Computed values

PBE+D3(BJ) predicts that InGaS2 (#164) ((0001) biaxial strain, ε = +1.5%) has an a of 3.779 Å, a c-axis lattice parameter of 15.73 Å, a crystal density of 4.245 g/cm^3, an avg. NN distance r_NN of 2.456 Å, a shortest center-to-vertex distance in the Ga coordination polyhedron of 2.403 Å and a distance from gallium to the furthest atom in its first coordination sphere of 2.629 Å.

DFT-LDA predicts that SnZnO2 (P4mm) (at 4.5 GPa) has a mean atomic volume of 14 A^3/atom.

DFT (PBEsol) predicts that post-perovskite calcium iridate (+1.6% (001) biaxial strain, out-of-plane dimension fixed) has a net magnetization of 0.1 μB per atom. In the lab, unstrained CaIrO3 (Cmcm) shows a saturation moment per atom of 0.008 μB (polycrystal, 5 K, SQUID magnetometry).

DFT (PBEsol) predicts that Ni4GeSi3 (#38) has a mean atomic volume of 12 A^3/atom.